1. rhombohedral YIn<sub>6</sub>HfO<sub>12</sub> in #148: r2SCAN K<sub>0</sub> 159 GPa
2. tetragonal Ti<sub>3</sub>Se in #82: PBEsol K<sub>0</sub> 140 GPa
3. tetragonal VSi<sub>2</sub> in #139: PBEsol K<sub>0</sub> 186 GPa; vs measured: VSi2 (P6222): bulk modulus 167.2 GPa (single crystal, Hill average of measured single-crystal elastic constants)
4. rhombohedral Ti<sub>10</sub>Ta<sub>5</sub>C<sub>12</sub> in #146: r2SCAN K<sub>0</sub> 251 GPa